Calculated properties

With PBEsol, we obtain for B-type scandium(III) oxide [C2/m, monoclinic] a mean atomic volume of 10.9 A^3/atom. Measurements on Sc2O3 (Ia-3) find a volume of 11.80 Å³/atom (diffraction).

With SevenNet-0 (machine-learned potential), we obtain for wurtzite GaSb [P63mc] a mean atomic volume of 30.0 A^3/atom.

With PET-OMat-S (machine-learned potential), we obtain for Pb4Sn2S4TeSe [Amm2, orthorhombic] a mean atomic volume of 29.4 A^3/atom.

Calculations on niobium(IV) carbide [P6_3/mmc, hexagonal] with PBE yield a mean atomic volume of 13.2 A^3/atom. Experiment gives NbC (Fm-3m) a volume of 11.16 Å³/atom (diffraction).

Calculations on TiCoGe [P-62m, hexagonal] with PBE yield a mean atomic volume of 13.8 A^3/atom.

With PBE, we obtain for rock-salt zirconium mononitride [Fm-3m, cubic] a mean atomic volume of 12.1 A^3/atom. Measurements on ZrN (Fm-3m) find a volume of 11.99 Å³/atom (diffraction).

With r2SCAN+rVV10, we obtain for hcp scandium a mean atomic volume of 24.7 A^3/atom. In the lab, it shows a volume of 24.81 Å³/atom (diffraction).

Calculations on Mg6P2SbAs [C2/m, monoclinic] with PBE+D3(BJ) yield a mean atomic volume of 22.9 A^3/atom.